Q: What does HSE06 give for CuSbS3 in R-3?
A: The theoretical E_g^dir is 0.93 eV.

Measurements on Cu3SbS4 (I-42m) find a band gap of 0.9 eV (tetragonal famatinite, ceramic, 300 K, diffuse reflectance).
Q: What does HSE06 give for famatinite Cu3SbS4?
A: The theoretical band-gap energy is 0.4 eV.

Task: estimate the r2SCAN+U result for the (10-1) surface of tungsten dioxide in P21.
Answer: E_vac − E_VBM 4.6 eV

Q: What does r2SCAN+rVV10 give for a neutral missing Ag atom in ScAgBaTe3 in Cmcm?
A: The net magnetic moment of the vacancy supercell relative to the pristine supercell is 0.00 μB.

Task: estimate the r2SCAN+U result for GaFeSr3O6 in Cmcm.
Answer: mean atomic volume 14 Å³ per atom

Q: What does r2SCAN+U+rVV10 give for Mo9O23F8 in P1?
A: The mean atomic volume is 14 Å³ per atom.

Q: What does r2SCAN give for B3AsO6 in Cc?
A: The mean atomic volume is 15 Å³ per atom.

Task: estimate the r2SCAN result for Cu5O in I4/mmm.
Answer: mean atomic volume 11 Å³ per atom

Q: What does r2SCAN give for Co3Y2Si6 in P-3m1?
A: The mean atomic volume is 15 Å³ per atom.

Task: estimate the PBEsol result for GaRhNi8 in Cmmm.
Answer: theoretical band-gap energy 0.0 eV

Task: estimate the r2SCAN result for Ta4Hf3ScBa8O24 in P3m1.
Answer: elastic shear modulus 80 GPa and E-modulus 204 GPa

Task: estimate the HSE06 result for Mg4Li10O9 in P42/nmc.
Answer: mean atomic volume 9 Å³ per atom